Simulation summary

Mn3Sb (P6_3/mmc) by DFT (r2SCAN) -> volume 16.5 Å³ per atom
Ba7Bi8GeCl40 (P2) by HSEsol -> volume 34.6 Å³ per atom
MgRuSi (Fdd2) by DFT (r2SCAN) -> volume 13.9 Å³ per atom
langasite-type Ba3Zn3(TeO6)(PO4)2 by r2SCAN+rVV10 -> volume 14.1 Å³ per atom; vs expt.: volume 14.28 Å³/atom (293 K, diffraction)
Ti6IrPt6Ge2As5 (P1) by DFT (r2SCAN) -> volume 18.2 Å³ per atom
SrCaW2O8 (I-4) by DFT (r2SCAN) -> volume 13.8 Å³ per atom
K4Ge3Si20 (Pm-3n) by DFT (r2SCAN) -> volume 20.6 Å³ per atom
GeSb4S8 (F-43m) by DFT (r2SCAN) -> volume 26.6 Å³ per atom
GdBi15Te15Se16S (P1) by r2SCAN+rVV10 -> volume 31.1 Å³ per atom
YSi (Pnma) by DFT (r2SCAN) -> volume 21.7 Å³ per atom
Sr2Pd6Si (R-3m) by DFT (r2SCAN) -> volume 18.6 Å³ per atom
LiScMg7Zn (P4/nmm) by DFT (r2SCAN) -> volume 21.1 Å³ per atom